CuAl2AsS2 [I-4m2] | r²SCAN | softest optical mode frequency at q = 0 (negative if unstable): 80.56 cm-1
MnCuP4 [P2/m] | HSE06 | calculated band gap E_g: 0.0 eV
V5Pb [Cmmm] | PBEsol | average volume per atom: 15 Å³ per atom
BiAlSe3 [R3m] | rVV10 | hole conductivity effective mass (directional harmonic mean): 0.338 mₑ | isotropic shear modulus μ (Hill approximation): 9.99 GPa | aggregate Young's modulus Y (VRH): 27.52 GPa | elastic stiffness coefficient c11: 66.93 GPa | elastic stiffness coefficient c12: 48.51 GPa
Na2LiS3 [Cm] | HSE06 | calculated lowest direct bandgap: 2.987 eV
Sc3CuGaAl2Ge2 [Amm2] | LDA | density of electronic states g(E) within roughly 0.2 eV on either side of the Fermi level: 0.509 states/eV per atom
HfTaN2 [I41/amd] | SevenNet-0 (machine-learned potential) | E_f: -1.4 eV/atom
thallium fluoride [P4/nmm], at 2 gigapascals | r2SCAN+rVV10+SOC | average volume per atom: 19 Å³ per atom; vs experiment: TlF (P4/nmm) at ambient pressure: volume = 21.91 Å³/atom (diffraction)
BeCuInSe3 [Cm] | HSE06 | calculated lowest direct bandgap: 1.427 eV
AgBiOTe [P4/nmm], +1.5% shear strain between [001] and [110] | r²SCAN | E(ε) − E(0): 0.312 meV per atom
NbFe2In [Fm-3m], (110) plane strained biaxially by +2% | r²SCAN (remark: doubtful: the gap is so narrow that the bands may be crossed or inverted) | calculated band gap E_g: 0.1 eV
Sr2PtNi3 [R-3m] | MACE-MPA-0 (machine-learned potential) | isotropic shear modulus μ (Hill approximation): 37.31 GPa | aggregate Young's modulus Y (VRH): 97.87 GPa | elastic stiffness coefficient c11: 135.9 GPa | elastic stiffness coefficient c12: 57.14 GPa | elastic stiffness coefficient c13: 63.35 GPa | elastic stiffness coefficient c33: 140.8 GPa